First-principles data

According to DFT (PBE), rutile TiO2 (P42/mnm) (+1% biaxial strain in the (001) plane, other dimensions held) has a computed smallest direct gap of 1.885 eV. In the lab, unstrained TiO2 (rutile, P42/mnm) shows a smallest direct gap of 3.2 eV.
According to DFT (LDA), ZrMoSiN (R3m) (remark: without LO-TO splitting) has a highest zone-center phonon of 580 cm-1.
At the DFT (PBEsol) level, TiIrO4 (Cmmm) ([001] axis strained uniaxially by -1%) shows a density of states within about 0.2 eV of the Fermi level of 0.366 states/eV per atom, an energy relative to the unstrained cell of 1.303 meV/atom and a uniaxial stress, positive in tension of -3.953 GPa.
At the DFT (PBEsol) level, MgInSe2I (P2/m) (remark: without LO-TO splitting) shows a highest zone-center phonon of 299 cm-1.
According to RPBE, alpha-calcium has a bulk modulus of 23 GPa. In the lab, Ca (Fm-3m) shows a bulk modulus of 17.2 GPa.
At the DFT (PBE) level, InGaPAs (R3m) shows a volume of 25.1 Å³/atom.
According to DFT (PBE), Cd2HfGeO6 (R3) has a hole mass (harmonic mean over directions) of 1.275 m_e.
According to PBE+U, Na2Co4Zn2O7 (P4_2nm) has a volume of 12.9 Å³/atom.
According to hybrid DFT (HSE06), TaLiS2 (P63/mmc) has a computed band gap of 0.60 eV.
At the DFT (PBE) level, NaVO2 (C2/m) (lattice fixed to that of NaCrO2) shows a mean distance to the nearest neighbour of 2.113 Å and a mean distance from the V site to its 6 nearest neighbours of 2.048 Å.
According to DFT (PBE), BaNi2PAs (P4mm) (opposite spins on successive (001) layers) has a volume of 19.4 Å³/atom.
At the DFT (LDA) level, In3BN4 (Cm) (remark: without LO-TO splitting) shows a highest zone-center phonon of 895 cm-1.
At the DFT (r2SCAN) level, Ge3C2S2 (P3) ((0001) in-plane biaxial strain of +3%) (remark: doubtful: the gap is so narrow that the bands may be crossed or inverted) shows a computed smallest direct gap of 0.244 eV.
At the rVV10 level, PbZnSe2 (P6_3mc) shows an electron effective mass of 0.25 m_e.
According to PBE+D3(BJ), Ta2WS6 (Cm) ((001) in-plane biaxial strain of +0.75%) has a density of states within about 0.2 eV of the Fermi level of 0.535 states/eV per atom, an energy relative to the unstrained cell of 1.546 meV/atom and a mean in-plane stress, positive in tension of 2.001 GPa.
At the PET-OMAD-S+D3(BJ) (machine-learned potential) level, GaAlNP (P3m1) (+2% equibiaxial strain in (0001), other strain components zero) shows an energy relative to the unstrained cell of 9.312 meV/atom and a mean in-plane stress, positive in tension of 4.933 GPa.
At the DFT (PBEsol) level, InAuO (Cmme) shows a formation energy of -0.29 eV/atom.
At the DFT (PBE) level, wurtzite lithium chloride shows a volume of 21.0 Å³/atom. Measurements on LiCl (Fm-3m) find a volume of 17.00 Å³/atom (diffraction).
At the DFT (r2SCAN) level, GaAl2Sb3 (I-4m2) ([001] axis strained uniaxially by -0.5%) shows a computed smallest direct gap of 1.017 eV.
According to GFN1-xTB (tight binding), GeSi4C5 (Imm2) has an electron effective mass of 0.41 m_e.
According to MACE-MPA-0 (machine-learned potential), WO3 (P-421m) (+1.5% uniaxial strain along [110], other dimensions held) has a lowest optical phonon at the zone centre (negative if imaginary) of 50.35 cm⁻¹.
According to DFT (PBEsol), CrCoCuGa (P4mm) (external pressure of 12 GPa) has a magnetic moment of 0.00 μB/atom.
At the DFT (PBE) level, Cu2SSe (P3m1) ([0001] axis strained uniaxially by -0.75%) shows a mean transverse strain of 0.131 %.
At the MACE-MPA-0 (machine-learned potential) level, CsKPb2I6 (P4/mmm) shows a formation energy of -1.11 eV/atom.
At the DFT (PBEsol) level, Au2InScF6 (Fm-3m) (lattice fixed to that of Tl2InScF6) shows a mean distance to the nearest neighbour of 2.349 Å and a mean distance from the Au site to its 12 nearest neighbours of 3.204 Å.
At the DFT (r2SCAN) level, In2AlP2As (P3m1) shows a lattice constant a of 4.117 Å, a lattice constant c of 10.12 Å, a density of 4.398 g/cm³ and a mean distance to the nearest neighbour of 2.479 Å.
At the DFT (PBEsol) level, SmBCO (Pmmm) ((001) in-plane biaxial strain of +2.4%) shows a longest distance from Ba to its first shell of neighbours of 2.949 Å and a strain normal to the (001) plane of -1.925 %.
According to DFT (r2SCAN), Al2AsSb (P3m1) has a hole mass (harmonic mean over directions) of 0.286 m_e.
According to DFT (r2SCAN), beta-tin nitride (P6_3/m) has a density of 5.859 g/cm³, a mean distance to the nearest neighbour of 2.032 Å, a lattice constant a of 8.857 Å, a lattice constant c of 3.439 Å and a mean distance from the Sn site to its 4 nearest neighbours of 2.041 Å. Experiment gives Sn3N4 (γ, spinel, Fd-3m) a density of 7.42 g/cm³.
According to SCAN, B1 yttrium nitride has a computed band gap of 0.59 eV. Experiment gives it a band gap of 1.5 eV.
At the DFT (r2SCAN) level, In2GaTe2Se (P3m1) ((0001) in-plane biaxial strain of -4.5%) shows a density of states within about 0.2 eV of the Fermi level of 0.388 states/eV per atom.
At the DFT (LDA) level, molybdenum monoarsenide (I4_1md) shows a volume of 15.7 Å³/atom.